Computed values

crystal & symmetry & system & expt. & functional & remark & result \\
\hline
Y₂MgNi₂ & P4/mbm & (001)-oriented surface, nonmagnetic calculation & - & r2SCAN & - & specific surface energy 1.4 J/m² \\
MnW17Se36 & Amm2 & - & - & r²SCAN+rVV10 & - & average volume per atom 21 Å³/atom \\
tetragonal pentatungsten trisilicide & - & (110)-oriented surface & - & the study of adsorption in BEEF-vdW (on RPBE's structures) & - & BEEF-vdW uncertainty in the adsorption energy of CO 0.11 eV \\
Lu₂Mo₄O₁₅ & P1̄ & (11̄0)-oriented surface, on: cation & - & r²SCAN+U & - & E_ad of H₂O on a metal(loid) cation -1.10 eV; E_ad of NH₃ on a metal(loid) cation -1.25 eV; H₂O adsorption energy minus NH₃ adsorption energy on a metal/metalloid cation 0.15 eV \\
double perovskite Ca₂InTaO₆ & - & - & - & HSE06 & - & theoretical min. direct gap 5.85 eV; theoretical E_g^SOC 5.62 eV \\
EuOs₂P₂ & I4/mmm & - & - & r2SCAN & - & incompressibility 94 GPa \\
(NH₄)₈Sn(TeBr₆)₃Br₆ & Pm3̄m & - & - & HSE06+D3 & - & theoretical E_g^SOC 2.24 eV; mass per unit volume 3.63 g/cm^3; signed distance to the hull of all other phases (positive above) -1 meV per atom \\
SrMg₃Cd₈Te₁₂ & P1 & - & - & HSEsol & - & average volume per atom 35 Å³/atom \\
Fe₇Co₂ & P3̄m1 & (123̄3)-oriented surface & - & r2SCAN & - & work function 4.2 eV \\
Cs₄TlBr₆ & P4/mnc & - & - & r²SCAN+rVV10 & - & ΔH_f -1.7 eV/atom \\
ZrO2 & Pca21 & - & ZrO2 (phase not stated): density 5.76 g/cm³, cohesive energy 7.6 eV per atom & r²SCAN+rVV10 & - & mass per unit volume 6.03 g/cm^3; signed distance to the hull of all other phases (positive above) 11 meV per atom; cohesive energy per atom 7.68 eV/atom \\
AgCuZnSiTe4 & I-4 & - & - & HSE06 & - & theoretical E_gap 1.6 eV \\
BaTiF6 & R-3m & - & - & HSE06 & - & net magnetization 0.0 μ_B/atom \\
thallium gallium ditelluride (TlGaTe₂) & I4/mcm & - & band gap 0.84 eV (thermal gap from electrical transport) & HSE06 & - & theoretical min. direct gap 1.01 eV; theoretical E_g^SOC 0.81 eV \\
hexagonal Pd₂Ge & - & (101̄1)-oriented surface & - & PBEsol & - & specific surface energy 1.5 J/m² \\
Y₅Si₄ & Cmce & (401)-oriented surface & - & r2SCAN & - & specific surface energy 1.3 J/m² \\
Ru₂Ge₃ & P4̄c2 & Br interstitial (Brᵢ) & - & r2SCAN & may include the filling of a band, with the framework broken & binding energy (BE) of one additional Br atom -5.64 eV \\
nickel rhodite (NiRh₂O₄) & I4₁/amd & - & - & r2SCAN & - & largest atom-resolved magnetic moment 1.48 μ_B; volume magnetization μ_0M 0.00 T; min(E_non-FM) − E_FM -9 meV per magnetic atom \\
SmGaSb₂ & C222₁ & - & density 7.467 g/cm³ (orthorhombic, single crystal, calculated from lattice parameters, X-ray) & r²SCAN+rVV10 & - & mass per unit volume 7.42 g/cm^3; signed distance to the hull of all other phases (positive above) 56 meV per atom; total DOS at the Fermi energy 0.20 per eV per atom \\
tellurium pentoxide (Te₂O₅) & P2₁ & (001)-oriented surface & - & band alignment in G0W0 (on r²SCAN's bands) & - & G₀W₀ ionisation potential (IP) 8.73 eV; depth of the G0W0 conduction band minimum below the vacuum level at the most stable surface 4.80 eV \\
Nb₄C₂P & Cmcm & - & - & r2SCAN & - & net magnetization 0.0 μ_B/atom \\
La₈Hf₁₅Ir₁₆Au & P4̄m2 & - & - & r2SCAN & - & average volume per atom 22 Å³/atom \\
Ag₈Sn₃ & P2₁/m & - & - & r2SCAN & - & incompressibility 86 GPa \\
ruthenium tetracarbonyl (RuC₄O₄) & Ibam & - & Ru3(CO)12 (P21/c): formation enthalpy -1920 kJ/mol (298 K, high-temperature microcalorimetry) & r²SCAN+rVV10 & - & ΔH_f -0.7 eV/atom \\
RbLaF₄ & Pnma & - & - & r2SCAN & - & particle elongation (Gibbs–Wulff construction) 1.02; flatness of the minimum-surface-energy crystal shape 1.207; percentage area of the main crystallographic form in the equilibrium habit 34 %; weighted surface energy of the Wulff shape 0.46 J/m²; E_f of a 5 nm nanoparticle -3.944 eV/atom; Wulff shape sphericity Ψ 0.93 \\
La₂BiTe & R3̄m & - & - & r2SCAN & - & net magnetization 0.0 μ_B/atom \\
CaRh₂B₂O & I4/mmm & - & - & r2SCAN & - & theoretical E_gap 0.0 eV \\
Ti6ON2 & Pnnm & (013) surface & - & r²SCAN+rVV10 & - & work function 3.2 eV \\
Ti₇MoN₈ & Fm3̄m & (100)-oriented surface & - & BEEF-vdW, on RPBE's structures & - & ΔE_ads of H* (DFT, BEEF-vdW) -0.28 eV \\
Lu₂GeO₅ & C2/c & - & - & r²SCAN+rVV10 & - & incompressibility 80 GPa \\
HfTi₄N₄ & I4/m & - & - & r2SCAN & - & ΔH_f -1.8 eV/atom \\
Ag₄TiIr₃(SO₄)₈ & P1̄ & - & - & r²SCANh & the magnetic order is undecided & largest atom-resolved magnetic moment 0.73 μ_B; volume magnetization μ_0M 0.02 T \\